Calculated properties

## rutile vanadium dioxide (space group P4₂/mnm, #136), +0.8% biaxial strain in the (100) plane
GGA-PBEsol results
calculated VBM–CBM gap: 0.0 eV
experiment: unstrained VO2 (phase not stated): band gap 0.6 eV (approximate value)

## zinc-blende GaN (space group F-43m)
PBE0 results
calculated VBM–CBM gap: 3.3 eV
experiment: band gap 3.23 eV (cubic, 300 K)

## 15R-silicon carbide
r²SCAN results
calculated VBM–CBM gap: 2.3 eV
experiment: band gap 3.05 eV (15R, indirect, exciton gap)

## Sr₂CaMoO₆ (space group I4/m, #87)
r²SCAN+D3(BJ) results
calculated VBM–CBM gap: 2.7 eV
experiment: Sr2CaMoO6 (P21/c): optical gap 2.7 eV (at room temperature, from the onset of optical absorption)

## Hg₂Zn₆S₇Se (space group P3m1, #156), +1% biaxial strain in the (11-20) plane
mBJ results
calculated VBM–CBM gap: 1.9 eV

## Ge₂N₂O (space group Cc, #9), +1% uniaxial strain along [010], other dimensions held
WC results
calculated VBM–CBM gap: 2.4 eV

## ordered Hf₀.₇₅Zr₀.₂₅O₂ (space group P-4m2, #115), +1.5% biaxial strain in the (100) plane, other dimensions held
PBE0@PBE results
calculated VBM–CBM gap: 7.1 eV

## ordered Si₀.₇₅Ge₀.₂₅O₂ (space group Pmmm, #47)
HSE06@PBE results
calculated VBM–CBM gap: 6.1 eV

## 2H-tungsten ditelluride (space group P6₃/mmc, #194)
r²SCAN+rVV10 results
calculated VBM–CBM gap: 1.0 eV
experiment: WTe2 (1T', 6-layer polytype): band gap 0.06 eV (quantum spin Hall monolayer on bilayer graphene/6H-SiC, ARPES)

## In6SbAs5 (space group P3m1), -2% uniaxial strain along [0001]
r²SCANh results
remark: doubtful: the run may have ended in a false, metastable or unconverged electronic or spin state
calculated VBM–CBM gap: 0.2 eV

## Cd4Se3S (space group P-43m), +1% biaxial strain in the (001) plane
HSE06@PBE results
calculated VBM–CBM gap: 1.3 eV

## MoSSe (space group P-6m2, #187)
HSE06 results
calculated VBM–CBM gap: 1.1 eV
experiment: MoSSe (Janus 1H monolayer, P3m1): optical gap 1.75 eV (monolayer, 77 K, photoluminescence)